Calculations on BaMnSb2 (Imm2) with r2SCAN meta-GGA yield an E_f of -0.83 eV per atom. With GGA-PBE, we obtain for Re2MnB2 (P4/mbm) a calculated band-gap energy of 0.00 eV. Calculations on ScAuSi (P-6m2) with r2SCAN meta-GGA yield a cell volume per atom of 17.7 Å3/atom. As measured, it has a volume of 17.42 Å³/atom (diffraction). Calculations on PrSeS (P21/c) with GGA-PBEsol (remark: 4f moments left out) yield a net spin moment of 0.00 μB per atom. With r2SCAN meta-GGA, we obtain for CeYW2N6 (Cm) a cell volume per atom of 12.3 Å3/atom. Calculations on Te (P-3m1) with r²SCAN+rVV10 yield a cell volume per atom of 33.5 Å3/atom. In experiments on Te (P3121), the volume is 33.99 Å³/atom (diffraction). Calculations on Cs2AgGaF6 (R-3m) with r2SCAN meta-GGA yield a density ρ of 5.14 g/cm3, a formation energy with respect to competing phases of 8 meV per atom and a cohesive energy of 3.93 eV per atom. With r2SCAN meta-GGA, we obtain for Sc2Pt3Zn (P4/nmm) a density ρ of 12.47 g/cm3, a formation energy with respect to competing phases of 36 meV per atom, a cohesive energy of 5.53 eV per atom and a total DOS at the Fermi energy of 0.41 per eV per atom.